At the MACE-MPA-0 (machine-learned potential) level, Sc4Ag2MgCu [Amm2] (1 + 1 superlattice) shows a V/N of 20.1 Å3/atom.
According to DFT (PBEsol), tin disulfide [I-42d] has a V/N of 27.5 Å3/atom.
According to DFT (PBEsol), LaOH [F-43m] has a V/N of 14.8 Å3/atom.
According to PET-MAD-S 1.6 (machine-learned potential), WC-type MoN [P-6m2] has a V/N of 10.1 Å3/atom. When MoN (P63mc) is measured, the volume is 10.01 Å³/atom (diffraction).